Calculations on O4 Ta1 Y1 (P2/c) with DFT-LDA yield a lowest Γ-point phonon frequency excluding acoustic modes (imaginary reported as negative) of 124.2 cm⁻¹.
With rev-vdW-DF2, we obtain for AuO2F6 (P-1) (at 3 GPa) (remark: doubtful: the average over energy may be far from the value at the Fermi level itself, and can even change the other way) a density of states within about 0.2 eV of the Fermi energy of 0.900 states/eV per atom.
With PBE+U, we obtain for Mn1 O6 Sr2 Ti1 (P4/mmm) (remark: not the ground state; doubtful) a density of states within about 0.2 eV of the Fermi energy of 0.067 states/eV per atom and a degree of spin polarisation around EF of -9.34 %.
With GGA-PBE, we obtain for B20 MnSi (P2_13) an atomic volume of 11.5 Å³/atom. As measured, it has a volume of 11.82 Å³/atom (diffraction).